Simulation summary

Calculations on ErIr₃B (Pm-3m, cubic) with DFT-PBE yield a shear modulus μ of 111.3 GPa and a modulus of elasticity in tension of 287 GPa. Calculations on ZnAl₂Te₄ (I-42m, tetragonal) with DFT-r2SCAN yield a magnetization M of 0.00 μB/atom. With DFT-r2SCAN, we obtain for Rb2PtC2 (P-3m1) a crystal density of 4.93 g/cm³ and a cohesion energy of 4.64 eV per atom. Calculations on BaSn₄ (I-4m2, tetragonal) with DFT-r2SCAN yield a formation energy from the elements of -0.15 eV per atom. With DFT-PBE, we obtain for ScF₃ (Fd-3m, cubic) a volume per atom of 20.6 Å^3/atom. In experiments on ScF3 (Pm-3m), the volume is 16.15 Å³/atom (300 K, diffraction). Calculations on MgB₂O₄ (P2₁/c, monoclinic) with PBE0 yield a magnetization M of 0.00 μB/atom. Calculations on RbCuNiF₆ (Imma, orthorhombic) with DFT-r2SCAN yield a volume per atom of 14.2 Å^3/atom. Calculations on YNiAl₂Si (I4/mmm, tetragonal) with DFT-PBE yield a magnetization M of 0.00 μB/atom. With DFT-r2SCAN, we obtain for Co₂In₂Cr₇S₁₆ (R3m, rhombohedral) a crystal density of 3.99 g/cm³, a formation energy ΔE_cp relative to the most competing phases of 16 meV/atom and a cohesion energy of 4.09 eV per atom. With r2SCAN+U, we obtain for FeO(OH) (P213) a crystal density of 4.66 g/cm³ and a formation energy ΔE_cp relative to the most competing phases of 105 meV/atom. In experiments on FeO(OH) (goethite, Pnma), the density is 4.4 g/cm³. Calculations on Fe₂Br₃Cl₃ (R32, rhombohedral) with r2SCAN+U+rVV10 yield a largest atom-resolved magnetic moment of 3.95 μ_B, a saturation magnetisation μ_0M_s of 0.00 T and an energetic preference for ferromagnetism over the lowest-lying alternative ordering of -130.4 meV per magnetic atom. With PBEsol+DMFT at 600 K, we obtain for Li₃Sr₃Ni₄N₄ (Immm, orthorhombic) a proportion of states on the magnetic ions at the poorer edge of the DMFT band gap, defined as 0 if the gap is absent or set by a broad band of 0.0 %.